Calculated properties

Al2Si2O5(OH)4 (Cc) | r²SCAN+rVV10 | shear modulus: 26.0 GPa | Young's modulus: 67.7 GPa | Poisson ratio: 0.30 | density: 2.66 g/cm³ | hydrostatic bulk modulus: 51.4 GPa | universal anisotropy index: 10 [experiment: density 2.6 g/cm³ (nacrite, specific gravity); Al2Si2O5(OH)4 (P1): bulk modulus 66.39 GPa (powder, synchrotron X-ray diffraction in a diamond anvil cell to 3 GPa); Al2Si2O5(OH)4 (kaolinite, P1): shear modulus 19.7 GPa, Young's modulus 51.97 GPa, Poisson's ratio 0.319]
C2H8Ag2ClN5O3S2 (P-1, #2) | r²SCAN+rVV10 shifted to the HSE06 gap | refractive index at 589 nm (at 30° from b): 1.73 | refractive index at 589 nm (at 48° from c): 2.00 | refractive index at 589 nm (at 35° from a): 2.01
Yb2Ni21B6 (Fm-3m, #225) | DFT-r2SCAN | site moments (Yb): 0.63 μB
Sr2Zn5Al (Cmcm, #63) | DFT-r2SCAN | mean Bader charge (Sr): 1.33 e | mean Bader charge (Zn): -0.49 e | mean Bader charge (Al): -0.20 e
Ca4MnO5 (I4/m, #87) | r²SCAN+U | mean field temperature: 40 K | Curie Weiss temperature: -41 K | magnon bandwidth: 4.2 meV | fastest magnon speed: 3.0 km/s | slowest magnon speed: 0.39 km/s
NaBaIrF6 (P312) | r²SCAN shifted to the HSE06 gap + spin-orbit coupling | refractive index at 589 nm (across c): 1.51 | refractive index at 589 nm (along c): 1.52
PdPt4Te8 (R-3m, #166) | r²SCAN+rVV10 | electrons per atom (filled shells, Pd 4d): 9.3 | band centre from the Fermi level (filled shells, Pd 4d): -2.78 eV | electrons per atom (filled shells, Pt 5d): 8.8 | band centre from the Fermi level (filled shells, Pt 5d): -4.16 eV | electrons per atom (filled shells, Te 5s): 1.9 | band centre from the Fermi level (filled shells, Te 5s): -11.87 eV
C18H48Ge4Si (R3) | r²SCAN+rVV10 | bulk modulus: 10 GPa
Cs5ScO4 (Pmmn, #59) | r²SCAN+rVV10 | electron density of states mass: 0.65 m_e | effective density of conduction states at 300 K: 1.3e+19 per cm³ | distance to the next conduction band: 0.55 eV | hole mass: 3.4 m_e | hole density of states mass: 3.7 m_e | effective density of valence states at 300 K: 1.8e+20 per cm³
Ca3O2(AsO4) (Cmc21, #36) | DFT-HSE06 | theoretical least direct gap: 2.46 eV
Li2Mg2PdPtSn2 (P-4m2, #115) | DFT-r2SCAN | volume: 17 Å³ per atom
Ba3SnS5 (I4/mcm, #140) | r²SCAN+rVV10 | elastic constant (C11): 64.4 GPa | elastic constant (C12): 21.1 GPa | elastic constant (C13): 33.0 GPa | elastic constant (C33): 72.4 GPa | elastic constant (C44): 33.8 GPa | elastic constant (C66): 23.9 GPa
Zr3PdZn2 (P4/mmm, #123) | DFT-r2SCAN | nearest neighbours (Zr–Zn): 2.88 Å | nearest neighbours (Zr–Pd): 2.89 Å
HfMnAl5 (P4/mmm) | DFT-r2SCAN | quadrupole coupling size (Mn): 19.4 MHz | highest NQR line (Mn): 5.81 MHz
NpO2(IO3)2 (P21/c, #14) | r²SCAN+rVV10 | site moments (Np): 0.79 μB
LiGa(NH2)4 (P21) | r²SCAN+rVV10 | elastic constant (C11): 31.4 GPa | elastic constant (C12): 19.0 GPa | elastic constant (C13): 4.4 GPa | elastic constant (C22): 21.2 GPa | elastic constant (C23): 7.8 GPa | elastic constant (C33): 32.3 GPa